Computed values

[HSE06] BaPbF6 (space group R-3m): theoretical VBM–CBM gap = 5.34 eV
[evGW0] TlNO3 (space group P31): theoretical VBM–CBM gap = 6.35 eV
[r2SCAN0] RbTlMg₂F₆ (space group Fm3̄m, cubic): theoretical VBM–CBM gap = 7.42 eV
[r2SCAN] Fe₃As (space group P6₃/mmc, hexagonal): theoretical VBM–CBM gap = 0.00 eV
[r2SCAN+rVV10] chalcopyrite CuInS2 (space group I-42d): theoretical VBM–CBM gap = 0.37 eV; vs measured: band gap = 1.5 eV (chalcopyrite)
[r2SCAN] Y2Re2Si2B (space group I4/mmm): theoretical VBM–CBM gap = 0.00 eV
[GW (G0W0@r2SCAN)] ilmenite NaNbO₃: theoretical VBM–CBM gap = 6.31 eV; vs measured: NaNbO3 (orthorhombic perovskite, Pbcm): band gap = 3.45 eV
[HSE06] Cs3Ag2AuP2 (space group C2/m): theoretical VBM–CBM gap = 1.93 eV
[HSE06 with spin-orbit coupling] NaBaBi (space group P6̄2m, hexagonal): theoretical VBM–CBM gap = 0.39 eV
[DD-RSH-CAM with spin-orbit coupling] CsK₂Cd₃P₃ (space group P6̄2m, hexagonal): theoretical VBM–CBM gap = 0.97 eV
[HSE06+D3] Pd₂IBr₃ (space group C2, monoclinic): theoretical VBM–CBM gap = 1.73 eV
[DD-RSH-CAM with spin-orbit coupling] Ge₂SeS (space group Pmn2₁, orthorhombic): theoretical VBM–CBM gap = 1.45 eV; vs measured: Ge2SeS (alloy, Pnma): band gap = 1.38 eV (polarised absorption and photoreflectance)
[HSE06] LaAgO2 (space group R-3m): theoretical VBM–CBM gap = 4.22 eV
[HSE06] CsBaTa2S6 (space group Cm): theoretical VBM–CBM gap = 0.35 eV
[HSE06] NaAl(CO₃)(OH)₂ (space group Imma, orthorhombic): theoretical VBM–CBM gap = 6.96 eV
[HSE06] Mg₃TeSeS (space group P2₁, monoclinic): theoretical VBM–CBM gap = 3.60 eV